DFT results

Ag2PbSe2O8 [R-3m] by DSH -> calculated VBM–CBM gap 4.9 eV
GaAlBAs3 [#156], -1.5% equibiaxial strain in (0001) by SCAN -> calculated VBM–CBM gap 0.7 eV
Ti2MoPd [#123] by HISS -> calculated VBM–CBM gap 0.0 eV
GaB2As3 [#44] by DFT-r2SCAN -> calculated VBM–CBM gap 0.8 eV
Zr3TiTe8 [R-3m] by HISS+SOC -> calculated VBM–CBM gap 0.0 eV
ordered BBr0.5I2.5 [#6], under an applied pressure of 6 GPa by TASK -> calculated VBM–CBM gap 2.8 eV
ordered In0.25Ga0.75N [#160], +1.5% shear, axes [1-100] and [11-20] by WC -> calculated VBM–CBM gap 0.7 eV [experiment: In0.25Ga0.75N (alloy, wurtzite, P63mc): band gap = 2.71 eV (film, spectroscopic ellipsometry)]
orthorhombic lanthanum tantalate, -3.6% equibiaxial strain in (010) by DFT-r2SCAN -> calculated VBM–CBM gap 4.2 eV
Ti3Si4C7 [R3m], -1% biaxial strain in the (10-10) plane by BEEF-vdW -> calculated VBM–CBM gap 0.9 eV
calcium metatantalate [#123] by DD-RSH-CAM -> calculated VBM–CBM gap 4.4 eV [experiment: CaTa2O6 (phase not stated): band gap = 4.0 eV]
AlB2As3 [#156] by DFT-PBEsol (remark: doubtful: the gap is so narrow that the bands may be crossed or inverted) -> calculated VBM–CBM gap 0.1 eV
Sr2ZnCdO2Te2 [#8] by DFT-HSE06 -> calculated VBM–CBM gap 2.4 eV